Simulation summary

We ran r2SCAN+rVV10 on CsBi3S5 (Pnma) (no spin) and found that its average volume per atom is 29 Å³/atom. In the lab, CsBi3S5 (Pnma) shows a volume of 28.82 Å³/atom (diffraction).
We ran r2SCAN on TbScS3 (Pnma) and found that its average volume per atom is 21 Å³/atom.
When cubic Ca3LiSiCl3 (#221) is calculated with r2SCAN+rVV10, the average volume per atom is 24 Å³/atom.
We ran r2SCAN+rVV10 on Y2NiPo6 (Amm2) and found that its average volume per atom is 30 Å³/atom.